{"compound": "Pd3Se(1 1 0)", "space_group": "Cmcm, No. 63", "system": "9.1-Å-thick slab", "method": "PBEsol", "work function Φ [eV]": 5.0}
{"compound": "Y4N3", "space_group": "Pm-3m, No. 221", "system": "nitrogen-site carbon (C_N), 1/24 substitution", "method": "HSE06", "remark": "doubtful", "substitution energy E_sub [eV]": 2.5}
{"compound": "MnPd3Al4(1 1 0)", "space_group": "P4/mmm, No. 123", "system": "10.5-Å-thick slab", "method": "PBEsol", "computed Eg [eV]": 0.0}
{"compound": "Y2IrSi(0 1 0)", "space_group": "Amm2, No. 38", "system": "10.3-Å-thick slab", "method": "r²SCAN", "average nearest-neighbour interatomic distance [Å]": 2.668, "film thickness (nucleus to nucleus) [Å]": 8.443, "shortest nearest-neighbor distance [Å]": 2.320}
{"compound": "Li2TiO3", "space_group": "C2/c, No. 15", "system": "neutral vacant lithium site (Va_Li) (site 2 of 2), calculated in a cell of 36 atoms", "method": "r²SCAN", "cell spin magnetic moment [Bohr magnetons]": 0.913, "maximum spin magnetic moment on a single atom [Bohr magnetons]": 0.073}
{"compound": "TaWReS6", "space_group": "Cm, No. 8", "method": "HSE06+D3(BJ)", "remark": "doubtful: it includes the strain energy of another functional's geometry", "enthalpy of formation [eV/atom]": -1.1}
{"compound": "ordered Sn0.25Si1.25Ge0.5C", "space_group": "Pm, No. 6", "method": "mBEEF", "density of states within about 0.4 eV of the Fermi energy [states/eV per atom]": 0.149}
{"compound": "W4C3Si", "space_group": "P6_3/mmc, No. 194", "method": "MS-B86bl", "density of states within about 0.4 eV of the Fermi energy [states/eV per atom]": 0.565}
{"compound": "Sr2MgSb2(1 0 0)", "space_group": "Cmc2_1, No. 36", "system": "4.7-Å-thick slab", "method": "SevenNet-0 (machine-learned potential)", "surface formation energy [J/m²]": 0.6}
{"compound": "SrCuMnSe3", "space_group": "P2_1/m, No. 11", "system": "neutral vacant selenium site (Va_Se) (next to 3 Mn), calculated in a cell of 24 atoms", "method": "EV93", "density of states within about 0.4 eV of the Fermi energy [states/eV per atom]": 0.355, "spin polarization near the Fermi level [%]": 78.85, "cell spin magnetic moment [Bohr magnetons]": 18.04, "maximum spin magnetic moment on a single atom [Bohr magnetons]": 4.135}
{"compound": "Ba2AlNbO6", "space_group": "P4/mmm, No. 123", "system": "neutral aluminum interstitial (Al_i), calculated in a cell of 30 atoms", "method": "PBEsol", "remark": "doubtful: the moment doesn't fit the electron count, so bands are partly filled on this k-mesh", "cell spin magnetic moment [Bohr magnetons]": 1.631, "maximum spin magnetic moment on a single atom [Bohr magnetons]": 0.278}
{"compound": "Hf2Ni2Au", "space_group": "P4/mbm, No. 127", "method": "LDA", "computed Eg [eV]": 0.0}
{"compound": "Ti4MnIr", "space_group": "P4/mmm", "method": "HSE03", "density of states within about 0.2 eV of the Fermi energy [states/eV per atom]": 0.788, "spin polarization near the Fermi level [%]": -2.67, "maximum spin magnetic moment on a single atom [Bohr magnetons]": 0.062}
{"compound": "W2C", "space_group": "P-31m", "method": "PBEsol", "density of states within about 0.4 eV of the Fermi energy [states/eV per atom]": 0.547}
{"compound": "ordered Zr0.5Ti0.5O2(1 0 0)", "space_group": "P-42_1m, No. 113", "system": "4.7-Å-thick slab", "method": "HSE06", "computed lowest direct bandgap [eV]": 5.343, "experimental value": "bulk Zr0.5Ti0.5O2 (alloy, Pbcn): band gap = 3.65 eV (diffuse reflectance at room temperature)"}
{"compound": "LaScPt2Ge2", "space_group": "P-3m1, No. 164", "method": "v2-sregTM", "density of states within about 0.2 eV of the Fermi energy [states/eV per atom]": 0.368}